Calculated properties

With r2SCAN meta-GGA, we obtain for Zr2O [P-3m1] a quadrupole coupling size (O) of 0.940 MHz and a highest NQR line (O) of 0.282 MHz.
With r2SCAN meta-GGA, we obtain for AuZn₁₂Ga₆ [R-3] a mean Bader basin volume (Au) of 24.4 Å³, a mean Bader basin volume (Zn) of 15.9 Å³ and a mean Bader basin volume (Ga) of 18.1 Å³.
Calculations on CuPdSe [C2/m] with r2SCAN meta-GGA yield a permittivity at 633 nm (ε1) of 0.31 and a permittivity at 633 nm (ε2) of 13.
With r2SCAN+U, we obtain for Na₃V(BO₃)(PO₄) [P2₁/m] an electron density of states mass of 13 m_e, an effective density of conduction states at 300 K of 1.2e+21 per cm³, a distance to the next conduction band of its spin of 0.00 eV, a distance to the conduction bottom of the other spin of 1.21 eV, a hole mass of 10 m_e and a hole density of states mass of 7.4 m_e.
Calculations on ZrTeSe4 [C2/m] with r2SCAN+rVV10 yield an electron mass within layers of 0.17 m_e, an electron density of states mass of 0.25 m_e, an effective density of conduction states at 300 K of 3.2e+18 per cm³, a distance to the next conduction band of 0.23 eV, a hole mass of 0.22 m_e and a hole mass within layers of 0.17 m_e.
Calculations on SrAu4Zn6 [P-6m2] with r2SCAN meta-GGA yield a resistivity times mean free path along worst axis of 15.1 ×10⁻¹⁶ Ω m².
With r2SCAN+U shifted to the HSE06 gap, we obtain for Pb₂VO(AsO₄)₂ [P2₁/c] a refractive index at 589 nm (at 14° from a) of 2.08, a refractive index at 589 nm (along b) of 2.09 and a refractive index at 589 nm (at 11° from c) of 2.16.
In experiments on Nd2SnS5 (Pbam), the volume is 21.40 Å³/atom (293 K, diffraction). With r2SCAN meta-GGA, we obtain for Nd2SnS5 [Pbam] a volume of 22.1 Å³ per atom.
With r2SCAN meta-GGA, we obtain for Na₂Zn₂Si₂O₇ [Ama2] a distance to the next valence band of 0.00 eV.
Calculations on MgInTiCl6 [Cc] with r2SCAN+U+rVV10 yield a magnetisation of 0.048 T.
With r2SCAN+U, we obtain for Cs₂ZnV₃F₁₂ [R-3m] a mean Bader basin volume (Cs) of 38.3 Å³, a mean Bader basin volume (Zn) of 8.5 Å³, a mean Bader basin volume (V) of 8.4 Å³ and a mean Bader basin volume (F) of 14.7 Å³.
With r2SCAN meta-GGA, we obtain for VNi₄Ru [Cmcm] a formation energy of -0.09 eV per atom.
In experiments on CoNi (alloy, Fm-3m), the ordered moment is 1.8 μB (for Co, neutron diffuse scattering) and the ordered moment is 0.65 μB (for Ni, neutron diffuse scattering). With r2SCAN meta-GGA, we obtain for CoNi [P-6m2] a site moments (Co) of 1.98 μB and a site moments (Ni) of 0.79 μB.
Calculations on InV₄Se₈ [F-43m] with r2SCAN meta-GGA yield a volume of 22.3 Å³ per atom.
Calculations on MgVBr₄ [P2/m] with r2SCAN+U+rVV10 yield a hole mass (along b) of 7.0 m_e, a hole mass (at 4° from a) of 8.3 m_e and a hole mass (at 4° from the normal to the ab plane) of 21 m_e.
With r2SCAN+U, we obtain for Ba₃MnFe₂O₈ [P-3m1] a field gradient Vzz (Mn) of -0.48 ×10²¹ V/m², a field gradient's asymmetry (Mn) of 0.00, a quadrupole coupling size (Mn) of 3.87 MHz, a highest NQR line (Mn) of 1.16 MHz, a field gradient Vzz (Fe) of -9.70 ×10²¹ V/m² and a field gradient's asymmetry (Fe) of 0.00.
Calculations on HfCo₂SiC [Cmcm] with r2SCAN meta-GGA yield a states at the Fermi level of 0.32 per eV per atom.
With r2SCAN meta-GGA, we obtain for SrLaIr₄Ge₄ [P4/mmm] an absorption of a small sphere in water (400 to 700 nm) of 15 μm²/μm³ and an absorption of a small sphere in water (700 to 1350 nm) of 6.7 μm²/μm³.
Calculations on BaZrI6 [C2/m] with r2SCAN+rVV10 yield a volume of 44.5 Å³ per atom.
With r2SCAN+rVV10, we obtain for AcPdSb [P6₃/mmc] a states at Fermi level with spin-orbit coupling of 0.14 per eV per atom.
Calculations on Hf₆InAl [P4/mmm] with r2SCAN meta-GGA yield a states at the Fermi level of 0.73 per eV per atom.
In the lab, CaCl2 (Pnnm) shows a band gap of 10.5 eV (single crystal, XPS and quantum yield). Calculations on orthorhombic CaCl₂ [Pnnm] with HSE06 hybrid DFT yield a calculated band gap of 7.06 eV.
With HSE06 hybrid DFT, we obtain for Rb₂MgZr₂Se₆ [C2/m] a calculated least direct gap of 2.39 eV, a calculated band gap with spin-orbit coupling of 1.73 eV and a calculated least direct gap with spin-orbit coupling of 2.25 eV.
With r2SCAN+rVV10, we obtain for Cs₃La₂CeTe₆ [C2/m] an electron mass (along b) of 13 m_e and an electron mass (along a) of 13 m_e.